Formula, Symmetry, System, Method, Remark, Result, expt.
cubic Mg-Zr-Rh compound Mg2ZrRh, F-43m, "substitutional Cd impurity at the Mg site (Cd(Mg)) (next to 4 Mg and 4 Zr), sublattice concentration 1/16", PBEsol, -, density of states within about 0.4 eV of the Fermi energy 0.825 states/eV per atom, -
SrGa2O4, Ama2, "neutral O vacancy (site 1 of 3), 42-atom cell, from the pure elements", r²SCAN, -, ΔEf 4.21 eV, -
RuPtP, -, "(110) film, about 8 Å thick, with Ir for the outermost Pt", PBEsol, -, density of states within about 0.2 eV of the Fermi energy 0.786 states/eV per atom, -
orthorhombic bismuth indate, Pnma, -, r²SCAN, -, unit-cell parameter a 6.038 angstrom; length of lattice vector b 8.126 angstrom; unit cell dimension c 5.600 angstrom, "a = 5.955, b = 8.386, c = 5.602 Å (diffraction, on the paper's own axes)"
monoclinic Cd5B3O9Cl, Cm, "neutral B-site vacancy (V(B)) (site 2 of 2), cell size N_atoms = 36", r2SCAN+D4, -, net magnetic moment of the simulation cell (spin only) 1 μ_B; maximum atom-resolved spin moment 0.366 μ_B, -
tetragonal Sc-Zr-In-Ga compound ScZrInGa, P4mm, -, HSE06, doubtful: it includes the strain energy of another functional's geometry, heat of formation -0.53 eV per atom, -
hexagonal HNiOCl, P6_3mc, "(11-20) slab, 8.3 Å thick", PBEsol+DMFT, -, maximum long-time d-shell magnetic moment in the paramagnetic phase 1.886 μ_B; max. d-shell μ_inst 1.916 μ_B, -
monoclinic ordered AgTe0.5S0.5, Pc, "neutral Ag-site vacancy (V(Ag)) (next to 3 Ag, 1 S and 2 Te), cell size N_atoms = 32", PBEsol, -, calculated gap between the highest occupied and lowest unoccupied levels 0.000 eV, -
hexagonal Pd-Cu-Sn compound PdCu2Sn2, P-6m2, "(11-20) slab, 6.6 Å thick", optB88-vdW, -, electron work function 4.56 eV, -
tetragonal Nb-Mo compound Nb3Mo2, I4/mmm, "substitutional Fe impurity at the Mo site (Fe(Mo)), sublattice concentration 1/10", AM05, -, density of states within about 0.4 eV of the Fermi energy 0.740 states/eV per atom, -
InSeO3F, P21/m, "(010) surface, 10.2 Å film", LDA, -, VBM depth below vacuum 7.30 eV, -
Hf2SSe3, P2/m, "sheet, 1 layer", r²SCAN, doubtful: it includes the strain energy of another functional's geometry, heat of formation -1.60 eV per atom, -
indium monosulfide, -, 2D sheet, r²SCAN, -, EA 4.37 eV, -
orthorhombic ordered CsMg0.5Cd0.5Sb0.5As0.5, I2_12_12_1, -, r²SCAN, -, transverse wave speed cT in a polycrystalline solid 1.624 km/s; Debye temperature ΘD from the average sound velocity 164.8 K, -
MoNiB2, P21/m, "(010) surface, 7.6 Å film", r2SCAN+rVV10, -, density of states within about 0.2 eV of the Fermi energy 0.433 states/eV per atom, -
orthorhombic CaPd3Si2 (calcium palladium silicide), Imm2, "substitutional Ge impurity at the Si site (Ge(Si)) (site 2 of 2), sublattice concentration 1/12", MACE-MPA-0 (machine-learned potential), -, substitution energy E_sub 0.28 eV, -
cubic Cs2NaScH6 (cesium sodium scandium hydride), Fm-3m, -, PBEsol, -, bulk modulus K 21 GPa, -
RuCo2Cu, I-4m2, -, HSE06, -, calculated energy gap 0.00 eV, -
monoclinic Co-Ni-Cu compound CoNiCu3, Cm, -, r2SCAN+rVV10, -, net spin moment 0.42 Bohr magnetons per atom, -
mitrofanovite Pt3Te4, R-3m, "substitutional vanadium impurity at the Pt site (next to 3 Pt and 3 Te), sublattice concentration 1/12", HSE06, -, density of states within about 0.4 eV of the Fermi energy 0.261 states/eV per atom, -
tetragonal Mg-Ga-Sn compound Mg4GaSn, P4/mmm, -, r2SCAN+D3(BJ), -, calculated energy gap 0.00 eV, -
triclinic KHSe3, P-1, "(100) slab, 6.3 Å thick", PBEsol, -, surface energy σ 0.19 J/m², -
tetragonal NbNi4P2 (niobium nickel phosphide), P4_2/mnm, -, r²SCAN, -, heat of formation -0.66 eV per atom, -
SnZnO2, P-1, "neutral Sn interstitial, 32-atom cell, from the pure elements", HSE06, -, ΔEf 1.85 eV, -